First-principles data

formula; space group; system; observed; theory; remark; highest-frequency Γ mode without LO–TO splitting [1/cm]
trigonal Te; P3121; -; highest zone-centre phonon = 142 cm⁻¹ (crystalline tellurium, Raman scattering); PBE; without LO-TO splitting; 130
PtS2; P-3m1; -; PtS2 (P-3m1): highest zone-centre phonon = 343 cm⁻¹ (film, Raman); PBE+D3(BJ); without LO-TO splitting; 332
LaAg2; P6/mmm; on the lattice of LaZn2; -; PBEsol; without LO-TO splitting; 190
SrCeO3; P3m1; ε_biax = +0.8% in the (0001) plane; -; PBE; without LO-TO splitting; 496
FeCoPd; I4mm; -; -; EAM (force field); without LO-TO splitting; 259
Si2CSn; Pmm2; -; -; PET-OMAD-S (machine-learned potential); without LO-TO splitting; 680
InAlAsSb; R3m; -1.2% biaxial strain in the (0001) plane; -; PBE; without LO-TO splitting; 335
AlIn2GaAs4; P-42m; +1.6% uniaxial strain along [001]; -; SevenNet-l3i5 (machine-learned potential); without LO-TO splitting; 306
α-SnO; -; -; -; PBE+D3(BJ); without LO-TO splitting; 451
ordered Mg0.5Hg0.5S; R3m; -2.4% strain along the [11-20] axis, no transverse cell relaxation; -; LDA; without LO-TO splitting; 359
GeSi11; Pmm2; +3% strain along the [010] axis, no transverse cell relaxation; -; Tersoff (force field); without LO-TO splitting; 516
ordered Cd0.5Zn0.5Ga2O4; C2/m; -; -; GFN1-xTB (tight binding); without LO-TO splitting; 517
SrCaRu2O6; P4/mmm; -; -; SevenNet-l3i5 (machine-learned potential); without LO-TO splitting; 656
cubic Ag2O; Pn-3m; -; highest zone-centre phonon = 540 cm⁻¹ (powder, 300 K, far-infrared absorption); PBEsol; without LO-TO splitting; 564
In3GaAlAs5; R3m; -; -; MACE-MPA-0+D3(BJ) (machine-learned potential); without LO-TO splitting; 347
zincblende HgSe; -; ε_biax = +3% in the (001) plane; unstrained HgSe (F-43m): highest zone-centre phonon = 133 cm⁻¹ (90 K, Raman scattering); MACE-MPA-0 (machine-learned potential); without LO-TO splitting; 104